Simulation summary

Compound & Space group & System & Method & Remark & Result & lab value \\
\hline
La8CoRuRh2 & #10 & (0 1 0) surface plane, top layer half a plane of La2Co, then La2Rh & r2SCAN & - & out-of-plane displacement of outer lanthanum atoms (positive away from the slab centre) -0.34 Å; out-of-plane displacement of outer cobalt atoms (positive away from the slab centre) -0.67 Å & - \\
ZrRh & #63 & (0 1 0) surface plane, top layer Zr, then Rh & r2SCAN & - & vacuum work function 3.77 eV & - \\
InTa0.75Nb0.25O4 & #13 & randomly mixed alloy & HSE06 & - & band gap from the valence band maximum to the conduction band edge near k = (0.23, 0, −0.4) 5.17 eV; band gap to the lowest conduction band at (0, 0.5, 0) on the Brillouin zone boundary 5.23 eV; band gap from the valence band maximum to the conduction band edge near k = (0.04, 0.5, −0.13) 5.29 eV; band gap from the valence band maximum to the conduction band edge near k = (0.27, 0.5, −0.36) 5.32 eV & - \\
AcCl3 & #176 & Zr incorporated on the Ac sublattice, in the growth that favours it most & r²SCAN+rVV10 with HSE06 band edges & - & energy of formation for net charge +2 with the electron chemical potential at the VBM -1.63 eV; energy of formation for net charge +1 with the electron chemical potential at the VBM -2.09 eV; energy of formation for net charge 0 with the electron chemical potential at the VBM 1.38 eV; energy of formation for net charge -1 with the electron chemical potential at the VBM 6.39 eV; energy of formation for net charge -2 with the electron chemical potential at the VBM 12.39 eV; energy of formation for net charge -3 with the electron chemical potential at the VBM 19.24 eV & - \\
CsSmSiS4 & #19 & Co incorporated on the Sm sublattice, in the growth that favours it most & r²SCAN+rVV10 with HSE06 band edges & - & energy of formation for net charge +2 with the electron chemical potential at the VBM 0.12 eV; energy of formation for net charge +1 with the electron chemical potential at the VBM 1.15 eV; energy of formation for net charge 0 with the electron chemical potential at the VBM 1.59 eV; energy of formation for net charge -1 with the electron chemical potential at the VBM 3.16 eV; energy of formation for net charge -2 with the electron chemical potential at the VBM 6.33 eV & - \\
Hg2SnS2Br2 & #14 & (1 0 -2) surface plane, top layer S, then Hg, S and Sn, from the bulk band edges & r²SCAN+rVV10 & - & ionization energy 5.55 eV & - \\
Ba2IrCu & #160 & - & r²SCAN+rVV10 & - & shortest Ir–Cu bond length 2.52 Å; shortest Ba–Cu bond length 3.23 Å; shortest Ba–Ir bond length 3.23 Å & - \\
CdZn7Se8 & F-43m & interstitial H & DD-RSH-CAM & - & (−1/+1) transition level above the valence band 1.97 eV; (−1/+1) transition level below the conduction band 0.86 eV & - \\
Cs3Cr2Br9 & #194 & (10-11) surface plane, top layer Br, then Cs, from the bulk band edges & r²SCAN+U+rVV10 & - & ionization energy 6.15 eV & - \\
pyrochlore Y2Ti2O7 & #227 & Ti–Y antisite pair, charge: 0 & r2SCAN & - & total energy change on exchanging the positions of two nearby atoms 2.27 eV & - \\
YF3 & #165 & - & r2SCAN & - & atomic volume 11.5 Å³/atom & YF3 (Pnma): volume 11.96 Å³/atom (diffraction) \\
TmCoSn & #62 & (1 0 1) surface plane, top layer TmSn, then Tm & r2SCAN & - & surface energy 1.14 J/m2 & - \\
Ni2Sc2O7 & #227 & - & r²SCAN+U & - & shortest Ni–O bond length 1.85 Å; shortest Sc–O bond length 2.05 Å & - \\
In2GaF5 & C2/c & Zn on Ga's site & r²SCAN+rVV10 with HSE06 band edges & further charges may be stable & unpaired-electron count n_unp at a net charge of 0 1; unpaired-electron count n_unp at a net charge of -1 0.00 & - \\
C20H12Cd3N14S6 & #2 & (1 1 0) surface plane, top layer S (out of CS), then C (out of CS) and CdCN, from the bulk band edges & HSE06 & - & ionization energy 6.99 eV & - \\
Y2Co17 & R-3m & (01-12) surface, ending in half a plane of Co over YCo & r2SCAN & - & direction-averaged surface stress (tensile positive) 1.4 N/m & - \\